Computed values

formula & space group & method & result & experiment \\
\hline
InBiBa2S5 & Cmc2_1 & DD-RSH-CAM with spin-orbit coupling & computed excess of the least direct gap over the band gap by DD-RSH-CAM 0.46 eV & - \\
SnThAs & P4/nmm & r2SCAN meta-GGA & volume 26.4 Å³/atom & - \\
K3AgTi2O6 & Amm2 & r2SCAN meta-GGA & formation energy -2.32 eV/atom & - \\
Rb3AgSn4 & Pmmn & r2SCAN+rVV10 & computed band gap 0.72 eV & - \\
Zn2Sr2As3 & C2/m & r2SCAN meta-GGA & net magnetic moment 0.00 μB/atom & - \\
TaNaN2 & P2/c & r2SCAN meta-GGA & formation energy -1.12 eV/atom & - \\
BaSi2 (barium disilicide) & P6_3/mmc & r2SCAN meta-GGA & volume 25.3 Å³/atom & BaSi2 (P-3m1): volume 25.20 Å³/atom (diffraction) \\
InTlCl2 & P2_1/m & r2SCAN+rVV10 & computed band gap 1.73 eV & - \\
SrTl & Pm-3m & GGA-PBEsol & logarithmic mean energy of the phonons that couple 4.9 meV; London penetration depth without defects 46 nm; coherence length without defects 726 nm; product of λ and the phonons' mean square energy 29 meV² & - \\
TaLi3S4 & P-43m & HSE06 hybrid DFT & computed band gap 4.17 eV & - \\
TiLi2TeO6 & R3 & HSE06 hybrid DFT & computed band gap 4.10 eV & TiLi2TeO6 (Pnn2): band gap 3.67 eV \\
IrAs & Pnma & r2SCAN meta-GGA & formation energy -0.18 eV/atom & - \\